Calculated properties

r²SCAN gives ScPt2Zn (P4/mmm) a ΔEf of -1.04 eV per atom.
GGA-PBEsol gives VTaNbC3 (I4mm) a ΔEf of -0.57 eV per atom.
MS-PBEl gives Sr2ScCuO6 (Fm-3m) a ΔEf of -2.03 eV per atom.
In the lab, ScS (Fm-3m) shows a formation enthalpy of -413 kJ/mol (powder, 298 K, mass-loss Knudsen effusion). LDA predicts that ScS (P63/mmc) (remark: doubtful: it includes the strain energy of another functional's geometry) has a ΔEf of -2.23 eV per atom.
r²SCAN gives W2MoCo3 (Pmm2) a ΔEf of 0.31 eV per atom.
GGA-PBEsol gives a 2D slab of ordered In0.75Ga0.25Te0.75Se0.25 a ΔEf of -0.30 eV per atom.
r2SCAN+rVV10 predicts that MoRuNi (P21/m) (remark: doubtful: it includes the strain energy of another functional's geometry) has a ΔEf of -0.02 eV per atom.
r2SCAN+D3(BJ) predicts that ordered CdI0.25Br1.75 (Pm) has a ΔEf of -1.20 eV per atom.